{"formula": "Pt3Cd", "sg": "Pm-3m", "case": "(001)-plane biaxial strain: +0.8%", "xc": "PET-MAD-S 1.6 (machine-learned potential)", "average volume per atom [Å^3/atom]": 16.2}
{"formula": "4H-ZnS", "sg": "P63mc", "case": "-0.5% uniaxial strain along [0001]", "expt.": "unstrained ZnS (4H, P63mc): a = 3.82, c = 12.48 Å; unstrained ZnS (α (hexagonal), P63mc): density 4.09 g/cm³ (theoretical density)", "xc": "HSE06", "unit-cell edge length a [Å]": 3.847, "unit-cell parameter c [Å]": 12.51, "calculated density [g/cm^3]": 4.037, "mean NN distance [Å]": 2.351, "minimum first-shell distance around Zn [Å]": 2.349, "maximum distance from Zn to its first-shell neighbors [Å]": 2.353}
{"formula": "Ba4Zn3Bi3", "sg": "Cm", "xc": "GGA-PBEsol", "bulk modulus B [GPa]": 30}
{"formula": "PtRhCuAl3", "sg": "Pmm2", "xc": "GGA-PBEsol", "ΔE_f [eV atom⁻¹]": -0.37}
{"formula": "Mg2AlTaO6", "sg": "Fm-3m", "xc": "GW (G0W0@r2SCAN)", "calculated band-gap energy [eV]": 3.35}
{"formula": "SrCdO2", "sg": "Pnma", "xc": "GGA-PBEsol", "remark": "without LO-TO splitting", "maximum zone-center phonon frequency (no LO-TO splitting) [1/cm]": 527}
{"formula": "AlNbO4", "sg": "F-43m", "case": "on the lattice of GaNbO4", "xc": "SOGGA11", "calculated minimum direct band gap [eV]": 3.712}
{"formula": "Cu2Al", "sg": "Cmc2_1", "xc": "optB86b-vdW", "electronic DOS in a window of about ±0.2 eV centered on the Fermi energy [states/eV per atom]": 0.295}
{"formula": "Zr2SSe3", "sg": "C2/m", "xc": "rVV10", "wavenumber of the lowest-lying optical phonon at the Brillouin zone centre (negative if imaginary) [1/cm]": 45.92}
{"formula": "NiMoO3", "sg": "R-3", "case": "(0001)-plane biaxial strain: +2%", "xc": "LDA (VWN)", "calculated band-gap energy [eV]": 0.00}
{"formula": "NiPtAl2", "sg": "Fm-3m", "case": "at the lattice parameters of NiCuAl2", "xc": "rSCAN", "electronic DOS in a window of about ±0.2 eV centered on the Fermi energy [states/eV per atom]": 0.348, "⟨v_F⟩ [10⁵ m/s]": 8.598, "max. atomic spin moment m_s [μ_B]": 0.000}
{"formula": "hexagonal diamond silicon", "case": "(0001)-plane biaxial strain: -1.5%", "expt.": "unstrained Si (4-layer polytype, P63/mmc): highest zone-centre phonon 516 cm⁻¹ (powder, Raman at room temperature)", "xc": "GGA-PBEsol", "remark": "without LO-TO splitting", "maximum zone-center phonon frequency (no LO-TO splitting) [1/cm]": 517}
{"formula": "Cr2SiMoC4", "sg": "P3m1", "case": "at the lattice parameters of Ti2SiMoC4", "xc": "mBEEF", "net magnetic moment μ [Bohr magnetons per atom]": 0.71}
{"formula": "LiAgGa2S4", "sg": "I-42m", "xc": "r2SCAN+D3(BJ)", "one-third of the trace of the high-frequency dielectric tensor": 5.333, "long-wavelength index of refraction (isotropic average)": 2.309}
{"formula": "Sr2Au", "sg": "P-3m1", "xc": "r2SCAN+SOC", "average volume per atom [Å^3/atom]": 42.2}
{"formula": "Sc2As", "sg": "P4/nmm", "xc": "MACE-MPA-0 (machine-learned potential)", "wavenumber of the lowest-lying optical phonon at the Brillouin zone centre (negative if imaginary) [1/cm]": 98.58}